Calculations on ScAuGe [P4/nmm] with PBE yield a density of 7.852 g/cm3 and an average nearest-neighbour interatomic distance of 2.786 Å.
With LDA, we obtain for Hg4Te3Se [P-43m] (-0.8% strain applied along the [110] axis) a density of 8.160 g/cm3, an average nearest-neighbour interatomic distance of 2.711 Å, a shortest Se–neighbor distance in the first coordination shell of 2.667 Å, a longest Se–neighbour distance in the first coordination sphere of 2.671 Å and a mean transverse normal strain of 0.302 %.
Calculations on ScInO3 [R-3] with PBEsol yield a density of 5.666 g/cm3 and an average nearest-neighbour interatomic distance of 2.075 Å.
With PBE, we obtain for SnGe [P6_3/mmc] a density of 6.353 g/cm3, an average nearest-neighbour interatomic distance of 2.925 Å, a lattice constant a of 4.093 Å, a lattice constant c of 6.895 Å and a minimum distance from Sn to any other atom of 2.925 Å.
With r²SCAN, we obtain for Mg2SSe [P3m1] a density of 2.724 g/cm3, an average nearest-neighbour interatomic distance of 2.483 Å, a lattice constant a of 4.104 Å, a lattice constant c of 26.69 Å and an average nearest-neighbor distance at the 4-coordinate Mg site of 2.511 Å.
With PBE, we obtain for BeCdZn6S8 [P-42m] a density of 3.992 g/cm3, an average nearest-neighbour interatomic distance of 2.302 Å, a lattice constant a of 5.429 Å, a lattice constant c of 10.87 Å and an average nearest-neighbor distance at the 4-coordinate Be site of 2.152 Å.
With PBE, we obtain for Pt2Si [Fm-3m] a density of 14.69 g/cm3, an average nearest-neighbour interatomic distance of 2.485 Å, a lattice constant a of 5.740 Å and an average nearest-neighbor distance at the 4-coordinate Pt site of 2.485 Å. Measurements on Pt2Si (α, ZrH2 type, I4/mmm) find a density of 15.196 g/cm³ (at 34 at.% Si, X-ray density).
With PBEsol, we obtain for Fe3Ni6GeSi2 [P-3m1] a density of 8.134 g/cm3, an average nearest-neighbour interatomic distance of 2.389 Å, a lattice constant a of 3.962 Å, a lattice constant c of 9.741 Å and a mean first-shell distance at the Ni site of 2.556 Å.
With PBEsol, we obtain for LaVN2 [P4/mmm] (remark: not the ground state) a density of 6.513 g/cm3, an average nearest-neighbour interatomic distance of 2.336 Å, a lattice constant a of 3.448 Å, a lattice constant c of 4.671 Å and an average nearest-neighbor distance at the 6-coordinate V site of 2.404 Å.
With PBE, we obtain for cubic CaRuO3 [Pm-3m] a density of 5.236 g/cm3, an average nearest-neighbour interatomic distance of 2.119 Å, a lattice constant a of 3.914 Å and an average nearest-neighbor distance at the 12-coordinate Ca site of 2.768 Å.
Calculations on Sc2YN3 [P-3m1] with PBE yield a density of 4.857 g/cm3, an average nearest-neighbour interatomic distance of 2.318 Å, a lattice constant a of 3.290 Å, a lattice constant c of 16.11 Å and an average nearest-neighbor distance at the 6-coordinate Y site of 2.389 Å.
Calculations on Ag2Se [Cmcm] (relaxed from Pnma) with LDA yield a density of 7.860 g/cm3, an average nearest-neighbour interatomic distance of 2.517 Å, a lattice constant a of 4.506 Å, a unit-cell parameter b of 7.791 Å, a lattice constant c of 7.094 Å and a minimum distance from Ag to any other atom of 2.482 Å. When Ag2Se (P212121) is measured, the density is 8.216 g/cm³ (288 K).
Calculations on Zr3Se4Te2 [P3m1] with rVV10 yield a density of 5.601 g/cm3, an average nearest-neighbour interatomic distance of 2.770 Å, a lattice constant a of 3.880 Å, a lattice constant c of 19.21 Å and an average nearest-neighbor distance at the 6-coordinate Zr site of 2.796 Å.
With PBE, we obtain for rock-salt YAs [Fm-3m] a density of 5.501 g/cm3, an average nearest-neighbour interatomic distance of 2.913 Å, a lattice constant a of 5.827 Å and an average nearest-neighbor distance at the 6-coordinate As site of 2.913 Å. Measurements on YAs (Fm-3m) find a density of 5.59 g/cm³ (cubic) and a = 5.786 Å (NaCl type).
Calculations on HfSi5N8 [R-3m] with PBE yield a density of 5.469 g/cm3, an average nearest-neighbour interatomic distance of 1.852 Å, a lattice constant a of 5.670 Å, a lattice constant c of 14.10 Å and an average nearest-neighbor distance at the 6-coordinate Hf site of 2.088 Å.
Calculations on Re4Se5Te3 [P3m1] with PBE+D3(BJ) yield a density of 10.06 g/cm3, an average nearest-neighbour interatomic distance of 2.565 Å, a lattice constant a of 3.332 Å, a lattice constant c of 26.13 Å and an average nearest-neighbor distance at the 6-coordinate Re site of 2.598 Å.
With PBE, we obtain for BiRuO3 [R3c] a density of 9.656 g/cm3, an average nearest-neighbour interatomic distance of 2.126 Å, a lattice constant a of 5.786 Å, a lattice constant c of 12.74 Å and an average nearest-neighbor distance at the 6-coordinate Ru site of 2.070 Å.
Calculations on Ti2Si3C5 [R3m] with PBEsol yield a density of 3.523 g/cm3, an average nearest-neighbour interatomic distance of 1.924 Å, a lattice constant a of 3.154 Å, a lattice constant c of 39.39 Å and an average nearest-neighbor distance at the 4-coordinate Ti site of 1.995 Å.
With PBEsol, we obtain for LiAl7 [P-6m2] a density of 2.497 g/cm3, an average nearest-neighbour interatomic distance of 2.836 Å, a lattice constant a of 2.839 Å, a lattice constant c of 18.65 Å and an average nearest-neighbor distance at the 12-coordinate Al site of 2.846 Å.
Calculations on TaTi2RuO8 [Pmmm] with r²SCAN yield a density of 6.417 g/cm3, an average nearest-neighbour interatomic distance of 1.966 Å, a lattice constant a of 3.014 Å, a unit-cell parameter b of 6.557 Å, a lattice constant c of 6.623 Å and an average nearest-neighbor distance at the 6-coordinate Ru site of 2.038 Å.
Calculations on Ga2BN2Sb [P3m1] with r2SCAN+rVV10 yield a density of 5.964 g/cm3, an average nearest-neighbour interatomic distance of 1.933 Å, a lattice constant a of 2.942 Å, a lattice constant c of 11.14 Å and an average nearest-neighbor distance at the 3-coordinate B site of 1.755 Å.
With PBEsol, we obtain for InAl [Pm-3m] a density of 5.519 g/cm3, an average nearest-neighbour interatomic distance of 3.026 Å, a lattice constant a of 3.494 Å and an average nearest-neighbor distance at the 8-coordinate Al site of 3.026 Å.
Calculations on Cr3Si-type Mo3Os ((001) biaxial strain, ε = +2.4%) with PBEsol yield a density of 12.75 g/cm3, an average nearest-neighbour interatomic distance of 2.554 Å, a shortest Os–neighbor distance in the first coordination shell of 2.744 Å, a longest Os–neighbour distance in the first coordination sphere of 2.827 Å and an out-of-plane strain ε⊥ for the (001) orientation of -1.567 %. When unstrained Mo3Os (Pm-3n) is measured, the density is 13.1 g/cm³ (approximate).
With PBE, we obtain for Li2GaInI6 [Fm-3m] a density of 3.777 g/cm3, an average nearest-neighbour interatomic distance of 3.221 Å, a lattice constant a of 11.91 Å and an average nearest-neighbor distance at the 6-coordinate Ga site of 2.981 Å.
With PBE, we obtain for RbScFeN2 [P-4m2] (remark: not the ground state) a density of 3.665 g/cm3, an average nearest-neighbour interatomic distance of 2.289 Å, a lattice constant a of 3.885 Å, a lattice constant c of 6.433 Å and an average nearest-neighbor distance at the 4-coordinate Fe site of 2.070 Å.
With PBEsol, we obtain for Lu2PtCoC2 [Pmmm] a density of 11.81 g/cm3, an average nearest-neighbour interatomic distance of 2.042 Å, a lattice constant a of 3.553 Å, a unit-cell parameter b of 3.785 Å, a lattice constant c of 6.563 Å and an average nearest-neighbor distance at the 2-coordinate Pt site of 1.892 Å.
Calculations on Cu3FeSb2 [P4mm] with PBE yield a density of 8.215 g/cm3, an average nearest-neighbour interatomic distance of 2.619 Å, a lattice constant a of 3.974 Å, a lattice constant c of 6.273 Å and an average nearest-neighbor distance at the 9-coordinate Fe site of 2.713 Å.
Calculations on NbAg [P4/nmm] with r²SCAN yield a density of 9.411 g/cm3, an average nearest-neighbour interatomic distance of 2.827 Å, a lattice constant a of 3.358 Å, a lattice constant c of 12.57 Å and a mean first-shell distance at the Ag site of 2.958 Å.
Calculations on YScAlN3 [C2/m] with PBEsol yield a density of 4.918 g/cm3, an average nearest-neighbour interatomic distance of 2.146 Å, a lattice constant a of 5.574 Å, a unit-cell parameter b of 9.494 Å, a lattice constant c of 5.554 Å and an angle β between the conventional lattice vectors a and c of 111.2 °.
With PBE, we obtain for Ge [P6_3/mmc] a density of 6.226 g/cm3, an average nearest-neighbour interatomic distance of 2.989 Å, a lattice constant a of 2.989 Å, a lattice constant c of 10.01 Å and an average nearest-neighbor distance at the 12-coordinate Ge site of 3.015 Å. Experiment gives Ge (Fd-3m) a density of 5.323 g/cm³ (at STP). Experiment gives Ge (P63/mmc) a = 3.986, c = 6.577 Å (nanostructure, synchrotron X-ray diffraction).
With PBE, we obtain for B1 LaSe a density of 6.364 g/cm3, an average nearest-neighbour interatomic distance of 3.052 Å, a lattice constant a of 6.104 Å and an average nearest-neighbor distance at the 6-coordinate Se site of 3.052 Å. Experimentally, it has a = 6.063 Å (X-ray diffraction).
Calculations on ZrRuN2 [P-3m1] with PBE yield a density of 8.184 g/cm3, an average nearest-neighbour interatomic distance of 2.214 Å, a lattice constant a of 3.056 Å, a lattice constant c of 5.525 Å and an average nearest-neighbor distance at the 6-coordinate Ru site of 2.186 Å.